Q: What does LDA give for a sheet of BN (P-6m2) (2 layers) (remark: doubtful)?
A: The valence band maximum below the vacuum level is 6.22 eV.

Task: estimate the optB86b-vdW result for a two-dimensional crystal of rhombohedral BiSbSe2Te (R3m, no. 160) (2-layer).
Answer: calculated direct gap Eg,dir 0.577 eV
Measurements on bulk BiSbSe2Te (tetradymite solid solution, R-3m) find a band gap of 0.3 eV (77 K, scanning tunneling spectroscopy).

Task: estimate the PBEsol result for trigonal In3PSb2 (P3m1, no. 156).
Answer: bulk modulus K 48 GPa

Q: What does r2SCAN+rVV10 give for the trigonal Co2NiSi6(11-20) surface (P-3m1, no. 164) (3.8 Å thin film)?
A: The density of states within about 0.2 eV of the Fermi energy is 0.476 states/eV per atom.

Task: estimate the PBEsol result for the orthorhombic Ta2GeSi3(010) surface (Amm2, no. 38) (9.3 Å thin film).
Answer: surface energy γ 2.29 J/m^2

Task: estimate the LDA (VWN) result for the 4H-Ag(0001) surface (P63/mmc, no. 194) (11.8 Å thin film).
Answer: density of states within about 0.2 eV of the Fermi energy 0.286 states/eV per atom

Task: estimate the vdW-DF-cx result for Ti-site In in trigonal HfTiS4 (P3m1, no. 156) (sublattice concentration 1/4) (remark: doubtful: it includes the strain energy of another functional's geometry).
Answer: substitutional energy 3.69 eV

Task: estimate the RPBE result for the orthorhombic Sc2TaNbO8(001) surface (Immm, no. 71) (3.4 Å thin film) (remark: doubtful: it includes the strain energy of another functional's geometry).
Answer: surface energy γ 0.69 J/m^2

Q: What does PBEsol give for beta-Co?
A: The lattice constant a is 3.463 angstrom.
In the lab, it shows a = 3.55 Å (fcc (β), 293 K).

Task: estimate the PW91 result for cubic Li3AgCl4 (Pm-3m, no. 221).
Answer: V/N 19.2 A^3/atom

Task: estimate the PBEsol result for the orthorhombic TaTiRu2(100) surface (Pmma, no. 51) (6.6 Å thin film).
Answer: avg. NN distance rNN 2.609 angstrom, height difference between the highest and lowest nuclei in the film 4.458 angstrom and minimum interatomic distance 2.542 angstrom

Q: What does PBEsol give for the neutral Ba self-interstitial in tetragonal Ba2TiNbO6 (P4/mmm, no. 123) (30-atom supercell)?
A: The density of states within about 0.4 eV of the Fermi energy is 0.215 states/eV per atom.